Simulation summary

With HSEsol+SOC, we obtain for Pb5Sn3Rh4 (P-43m) (uniaxial [110] strain of -1.2%) an energy relative to the unstrained cell of 1.474 meV/atom and a uniaxial stress, positive in tension of -1.551 GPa. Calculations on AlGa2In3N6 (Pmm2) with DFT (r2SCAN) yield an energy of formation of -0.5 eV/atom. Calculations on CdMg3O4 (Pmm2) with optB86b-vdW yield a mean electron mass of 0.30 m_e. With DFT (r2SCAN), we obtain for B4N3P (P3m1) (remark: doubtful) a phonon-limited resistivity at 300 K of 53 μΩ cm. With DFT (r2SCAN), we obtain for PbFCl-type YSF a lowest optical phonon at the zone centre (negative if imaginary) of 113.0 cm⁻¹, a mean electronic relative permittivity of 5.336 and a long-wavelength refractive index (mean over directions) of 2.310. With DFT (LDA), we obtain for orthorhombic AgCNS (biaxial ε∥ = -3%, (001) plane) an energy relative to the unstrained cell of 4.305 meV/atom and a mean in-plane stress, positive in tension of -1.268 GPa. With hybrid DFT (HSE06), we obtain for Ni2Al (I4/mmm) a volume of 11 Å³/atom. Calculations on CdMgSe2 (I-42d) with DFT-PBEsol yield a highest zone-centre vibration of the computed cell of 287.0 cm⁻¹. Calculations on Sn2Cu2Sr (C2/m) (uniaxial [001] strain of -1%) with hybrid DFT (HSE06) (remark: without LO-TO splitting) yield a top optical phonon of 205 cm-1. Calculations on CoC2N2S2 (C2/m) (at a pressure of 1.5 GPa) with hybrid DFT (HSE06) yield a largest spin moment on one atom of 2.563 μB. When CoC2N2S2 (C2/m) at ambient pressure is measured, the ordered moment is 3.018 μB (for Co, 1.5 K, powder neutron diffraction). With DFT-PBEsol, we obtain for Zn5HgCdS7 (R3m) a hole mass (harmonic mean over directions) of 0.468 m_e. With AM05, we obtain for chalcopyrite CdGeAs2 (I-42d) a volume of 25 Å³/atom. With DFT (r2SCAN), we obtain for Ag4Ge2Te5S (Cm) (remark: doubtful: the gap is so narrow that the bands may be inverted) a hole mass (harmonic mean over directions) of 0.664 m_e. With WC, we obtain for InAl5SbAs5 (Cm) (remark: doubtful: the gap is so narrow that the bands may be crossed or inverted) a theoretical band gap of 0.1 eV. With optB88-vdW, we obtain for Al3CuLa (I4mm) a lowest optical phonon at the zone centre (negative if imaginary) of 97.42 cm⁻¹. Calculations on Mg2KRbAs2 (P4mm) with PBEsol+D3(BJ) yield a theoretical smallest direct gap of 1.448 eV.